First-principles data

| crystal | symmetry | case | functional | remark | computed energy gap [eV] | measured |
|---|---|---|---|---|---|---|
| tetragonal ordered CdSe0.5Te0.5 (100) surface | P4/nmm | t_film = 4.2 Å | hybrid DFT (HSE06) | - | 1.35 | - |
| triclinic ordered Mg0.25Cd0.25Hg0.5Se | P-1 | - | DFT (PBEsol) | - | 1.09 | - |
| tetragonal TaMn5Al4 (110) surface | P4/mmm | t_film = 8.4 Å | PBEsol+DMFT | - | 0.00 | - |
| tetragonal Ti4Fe | I4/m | - | HISS | - | 0.00 | - |
| Ba3MoO6 | R-3 | - | evGW0@r2SCAN | - | 4.17 | - |
| orthorhombic ordered Mg0.5Zn0.5O (100) surface | Pna21 | t_film = 5.7 Å | hybrid DFT (HSE06) | - | 3.85 | Mg0.5Zn0.5O (alloy, P63mc): band gap 4.5 eV (film) |
| ScHfN2 | R-3m | (11-20) surface, 6.3 Å film | hybrid DFT (HSE06) | - | 0.00 | - |
| monoclinic BaCoTe2O8 (100) surface | C2/m | t_film = 8.5 Å | HISS | - | 3.12 | - |
| orthorhombic GaAl2P3 (110) surface | C2221 | t_film = 15.5 Å | DFT (PBEsol) | - | 0.88 | - |
| Ag7Cu2 | P-3m1 | - | hybrid DFT (HSE06) | - | 0.00 | - |
| tetragonal Sr2As (100) surface | I4/mmm | t_film = 11.9 Å | hybrid DFT (HSE06) | - | 0.00 | - |
| tetragonal CsRbFeH4 | I-4m2 | - | HSE12s | - | 0.00 | - |
| hexagonal Ti6BSb2 | P-62m | - | DFT (r2SCAN) | - | 0.00 | - |
| tetragonal TiRh2Si | I4/mmm | - | DFT (PBEsol) | - | 0.00 | - |
| tetragonal FeNi6 (100) surface | I4/mmm | t_film = 3.7 Å | PBEsol+DMFT | - | 0.00 | - |
| trigonal BaVAsO6 | P312 | - | hybrid DFT (HSE06) | - | 2.97 | - |
| orthorhombic La4AsPTe2 | Pmm2 | - | hybrid DFT (HSE06) | - | 0.00 | - |
| YScCu | - | (110)-oriented slab, about 12 Å thick, orientation given in the ordered crystal's axes, with silver in place of the outermost copper | hybrid DFT (HSE06) | - | 0.00 | - |
| tetragonal CsRbMgI4 | I4mm | - | DSH | - | 4.78 | - |
| rhombohedral KTiS2 (11-20) surface | R3m | t_film = 3.5 Å | r2SCAN+D3(BJ) | doubtful: the cell's symmetry or starting geometry may have kept it from a lower structure | 0.00 | - |
| cotunnite-type manganese difluoride (010) surface | - | t_film = 10.5 Å | DFT (PBEsol) | not the ground state; doubtful: the cells may differ in a second way, such as a distortion that only some of them made, so their differences needn't come from the stated change | 1.45 | bulk MnF2 (rutile, P42/mnm): band gap 9.0 eV |
| orthorhombic ScBiO4 | Cmmm | - | hybrid DFT (HSE06) | - | 1.93 | - |
| MgCd4Se5 | Cm | (010) surface, 8.6 Å film | HSE12s | - | 2.54 | - |
| orthorhombic LiSrP | Pnma | - | GW (G₀W₀@HSE06) | - | 2.30 | - |
| monoclinic Pd2NiTe4 (010) surface | C2/m | t_film = 10.2 Å | hybrid DFT (HSE06) | - | 0.00 | - |
| YInSe3 | R3m | - | HISS | - | 1.89 | - |
| hexagonal Zr2N2Te | P63/mmc | - | hybrid DFT (HSE06) | - | 0.00 | - |
| monoclinic Sc5S2 (001) surface | C2/c | t_film = 15.5 Å | hybrid DFT (HSE06) | - | 0.00 | - |
| monoclinic CoCu2Al4 (001) surface | C2/m | t_film = 8.0 Å | HISS | - | 0.00 | - |
| monoclinic Ta2Nb2C5 | Cm | - | LAK | - | 0.00 | - |
| orthorhombic BaSr2Pd2 (110) surface | Cmc21 | t_film = 13.2 Å | hybrid DFT (HSE06) | - | 0.00 | - |
| monoclinic ordered ZnS0.75Te0.125Se0.125 | Pm | - | hybrid DFT (HSE06) | - | 1.80 | - |